DFT results

Task: estimate the GGA-PBE result for a neutral yttrium vacancy defect (site 3 of 3) in InSc4Y3N8 (space group Pm, No. 6) (32-atom cell, from the pure elements).
Answer: formation energy E_f 8.65 eV

Q: What does PBE0@PBE give for the (100) surface of Si3GeSn2 (space group I-4m2, No. 119) (6.2 Å film, hydrogen-capped)?
A: The IP is 5.30 eV.

Q: What does vdW-DF give for the (010) surface of SnSi3CGe3 (space group Cm, No. 8) (3.8 Å film)?
A: The work function φ is 4.73 eV.

Q: What does r²SCAN give for CuPt-ordered Ga2AsSb (space group R3m, No. 160)?
A: The density of states within about 0.4 eV of the Fermi energy is 0.023 states/eV per atom.

Task: estimate the r²SCAN result for an indium substitutional on tin in SnSi2Ge3 (space group P3m1, No. 156) (1 in 4) (remark: doubtful).
Answer: ΔE_sub 0.06 eV

Task: estimate the GGA-PBE result for the (001) surface of bct In (9.2 Å film).
Answer: density of states within about 0.2 eV of the Fermi energy 0.545 states/eV per atom

Q: What does r2SCAN+rVV10 give for a sheet of 3R-WS2 (space group R3m) (4 layers)?
A: The cleaving energy is 0.38 J m-2.

Task: estimate the GGA-PBEsol result for the (10-11) surface of Tl2Ba (space group P63/mmc, No. 194) (8.0 Å film).
Answer: density of states within about 0.2 eV of the Fermi energy 0.741 states/eV per atom

Task: estimate the GGA-PBEsol result for a neutral germanium vacancy defect in Mg2GeSiO6 (space group R3, No. 146) (40-atom cell).
Answer: average outward displacement of the defect's nearest neighbors 0.193 Å and largest atomic shift in the host crystal 0.333 Å

Task: estimate the GGA-PBE result for a carbon substitutional on nitrogen (site 7 of 8) in Si5GeN8 (space group Pm, No. 6) (1 in 24).
Answer: net spin magnetization integrated over the cell 1 μ_B

Q: What does GGA-PBE give for a neutral niobium vacancy defect (site 2 of 3) in NbTaN2 (space group Pm, No. 6) (24-atom cell)?
A: The density of states within about 0.4 eV of the Fermi energy is 0.296 states/eV per atom.

Task: estimate the GGA-PBEsol result for GeSn5N8 (space group Pm, No. 6).
Answer: mean interatomic distance between tin and its 4 nearest neighbouring atoms 2.040 Å

Q: What does GGA-PBE give for ZnWO4 (space group P2/c)?
A: The lattice parameter a is 4.729 Å, the lattice parameter b is 5.807 Å, the lattice parameter c is 4.962 Å, the theoretical density is 7.635 g cm⁻³, the average distance from each atom to its closest neighbor is 1.884 Å and the conventional unit cell angle β is 90.84 deg.
Experiment gives it a = 4.698, b = 5.722, c = 4.928 Å (powder XRD, on the paper's own axes) and a density of 7.87 g/cm³.

Q: What does GGA-PBEsol give for the (001) surface of rock-salt PbTe (space group Fm-3m, No. 225) (6.4 Å film)?
A: The electron affinity (EA) is 3.37 eV.
Experiment gives PbTe (cubic, Fm-3m) an electron affinity of 4.6 eV (298 K).

Q: What does MACE-MPA-0 (machine-learned potential) give for BiNbLi2O6 (space group R3, No. 146)?
A: The Debye temperature from elastic wave velocities is 332.2 K.

Task: estimate the HSE06@PBE result for a neutral bromine vacancy defect in K2BrCl (space group P4/mmm, No. 123) (32-atom cell).
Answer: theoretical widest DOS gap near the Fermi level EF 4.338 eV, theoretical E_LUMO − E_HOMO 0.684 eV, net spin magnetization integrated over the cell 0.998 μ_B and maximum atom-resolved spin moment 0.010 μ_B

Task: estimate the GGA-PBEsol result for Cd2STe (space group Pmn21, No. 31).
Answer: formation energy from the elements -0.47 eV/atom

Q: What does PET-OMat-S (machine-learned potential) give for Pb2SSe (space group P4/nmm, No. 129)?
A: The formation energy from the elements is -0.55 eV/atom.

Task: estimate the GGA-PBEsol result for a gallium substitutional on nickel in NiMnF4 (space group Cmmm, No. 65) (1 in 4).
Answer: ΔE_sub -1.36 eV

Q: What does GGA-PBE give for a tungsten substitutional on niobium in rhombohedral NbKO3 (1 in 7)?
A: The theoretical widest DOS gap near the Fermi level EF is 1.539 eV and the theoretical E_LUMO − E_HOMO is 0.000 eV.

Task: estimate the TPSS result for cubic BaSi2 (space group P4132).
Answer: theoretical E_LUMO − E_HOMO 0.063 eV

Q: What does GGA-PBE give for a scandium substitutional on tantalum (site 1 of 4) in TaSiC2 (space group P3m1, No. 156) (1 in 12) (remark: doubtful: it includes the strain energy of another functional's geometry)?
A: The ΔE_sub is -0.77 eV.

Task: estimate the GGA-PBEsol result for the (100) surface of ThMn2Ge2 (space group I4/mmm) (4.0 Å film).
Answer: work function φ 4.24 eV

Task: estimate the r²SCAN result for a neutral tantalum vacancy defect in NbTaO5 (space group P21/m, No. 11) (28-atom cell).
Answer: net spin magnetization integrated over the cell 5 μ_B and maximum atom-resolved spin moment 0.934 μ_B